First-principles data

formula	symmetry	case	theory	remark	result	expt.
trigonal La3LuSc2O9	P3m1	-	SevenNet-0 (machine-learned potential)	without LO-TO splitting	top zone-centre optical mode 687 cm⁻¹	-
monoclinic ordered Sb2S0.5Se0.5Te2	Cm	-	HLE16	-	calculated minimum direct band gap 0.732 eV	-
wurtzite ZnTe	P63mc	+3% biaxial strain in the (11-20) plane	HSE06 hybrid DFT	-	electron effective mass m* 0.11 m_0	unstrained ZnTe (F-43m): electron mass = 0.13 m_e
trigonal Pt2AuTe6	P-31m	-	LDA (VWN)	-	density of states N(E) averaged over approximately EF ± 0.2 eV 0.494 states/eV per atom	-
monoclinic MnPd4Pt	C2/m	-	rVV10	-	magnetization M 0.00 Bohr magnetons per atom	-
L12 TaRh3	Pm-3m	-	r2SCAN meta-GGA	-	elastic modulus C44 201.5 GPa; Poisson's ratio νH in the Hill approximation 0.261; vL (polycrystal) 5.993 km/s; polycrystalline shear wave velocity 3.409 km/s; elastic-constant Debye temperature TD 462.9 K	-
ZrMo3	Immm	-	r2SCAN meta-GGA	-	atomic volume 17.0 Å^3/atom	-
rhombohedral Ca3Ni8In	R3m	at 10 gigapascals	r2SCAN meta-GGA	-	ΔV/V0 -7.165 %	-
tetragonal GdNi2P2	I4/mmm	uniaxial [100] strain of +1.6%, laterally clamped	EV93	-	magnetization M 1.38 Bohr magnetons per atom	-
orthorhombic ordered Mg0.75Zn0.25Se0.25S0.5Te0.25	Fmm2	-	Hartree-Fock	-	calculated bandgap 8.18 eV	-
Cs2OsCl2Br4	I4/mmm	-	BLYP	-	magnetization M 0.22 Bohr magnetons per atom	-
monoclinic Pd2Cu2Sn	C2/m	+2% isotropic strain within the (001) plane	r2SCAN meta-GGA	-	atomic volume 14.9 Å^3/atom	-